At the an optimally tuned hybrid with spin-orbit coupling level, monoclinic Ba2P2S6 in P21/c shows a calculated band gap of 5.12 eV. When Ba2P2S6 (P21/c) is measured, the band gap is 4.3 eV (powder, 295 K, UV-vis diffuse reflectance).

According to r2SCAN, the orthorhombic HfVIr (130) surface in Cmcm has a work function of 4.06 eV.

At the r2SCAN level, a dilute Pt solute in monoclinic La28Pd11Pt in Cm shows an enthalpy of solution of the dopant of -2.82 eV, an enthalpy of solution of the dopant at saturation of 0.00 eV, an impurity relaxation volume Ω_rel of -0.3 Å³ and an Eb (solute–vacancy) of -0.10 eV.

At the r2SCAN level, orthorhombic V2WCr in Immm shows a theoretical density of 10.49 g/cm³, an energy relative to competing phases of 54 meV/atom, an E_coh of 5.19 eV atom⁻¹ and a density of states at the Fermi level of 0.97 per eV per atom.

According to an optimally tuned hybrid (PBE-based), Ag2Al2TeS3 in C2 has a tuned short-range exact-exchange mixing parameter of 35.1 % and a quadratic spread of the Wannier function used to tune the functional of 3.00 Å².

According to a hydrogen-like model (on r2SCAN's band mass), As on O's site in Al2CO in R-3m (remark: a hydrogen-like estimate) has an energy of the defect's acceptor level (E_VBM = 0) of 0.07 eV and a deepest defect transition level, from the nearer of the VBM and CBM of 0.07 eV.

At the r2SCAN+rVV10 level, Fe5Ni7 in C2/m shows a ΔHf of -0.07 eV atom⁻¹.

According to r2SCAN, trigonal YZr2N3 in P-3m1 has a bulk modulus B0 of 230 GPa.

At the r2SCAN level, Cs2Zn3SnP4 in Ibam shows a theoretical density of 4.57 g/cm³, an energy relative to competing phases of 18 meV/atom and an E_coh of 2.69 eV atom⁻¹.

According to an optimally tuned hybrid (PBE-based, with a spin-orbit correction), zinc-blende ZnTe has a calculated lowest direct band gap minus fundamental band gap from the optimally tuned hybrid of 0.00 eV.

At the r2SCAN level, monoclinic Pr7GaNb8O32 in C2 (remark: 4f levels left out) shows a calculated band gap of 3.82 eV.

At the r2SCAN+rVV10 level, monoclinic Ag2CdSiTe3S in Cm shows a ΔHf of -0.26 eV atom⁻¹.